Computed values

ordered GaSe₀.₇₅S₀.₂₅ [P6₃mc, hexagonal], +2.4% biaxial strain in the (0001) plane, other dimensions held by SevenNet-0+D3(BJ) (machine-learned potential) (remark: without LO-TO splitting) → top zone-centre optical mode 281 cm-1 [experiment: unstrained GaSe0.75S0.25 (alloy, P-6m2): highest zone-centre phonon 324.9 cm⁻¹ (300 K, Raman scattering)]